First-principles data

SrBiS₂F [P4/nmm] was studied in DFT-HSE06, where its calculated min. direct gap equals 1.22 eV. When it is measured, the optical gap is 1.07 eV (at an unstated temperature, by optical absorption, on a powder). Within DFT-PBE, BiAsO4 [I41/amd] is found to have a magnetic moment of 0.00 μB/atom. Within DFT-PBE, LaAg₂Sn [Fm3̄m] is found to have a magnetic moment of 0.00 μB/atom. Within DFT-r2SCAN, Nb₆O₁₃ [C2/m] is found to have an E_f of -2.80 eV per atom. Within DFT-r2SCAN, KYBeF6 [P21/m] is found to have a magnetic moment of 0.00 μB/atom. LiCrVF₆ [P312] was studied in r2SCAN+U, where its volume equals 11.2 A^3/atom. AgNiCl₃ [R3̄c] was studied in r2SCAN+rVV10, where its magnetic moment equals 0.00 μB/atom. Within DFT-r2SCAN, AlB2-type VB₂ [P6/mmm] is found to have a mass density of 5.18 g/cm3, a crystal binding energy relative to isolated atoms of 6.46 eV per atom and a density of states at the Fermi level of 0.39 per eV per atom. Experimentally, it has a density of 5.05 g/cm³ and a cohesive energy of 6.43 eV per atom (hexagonal, atomization energy from thermochemical data at 298 K).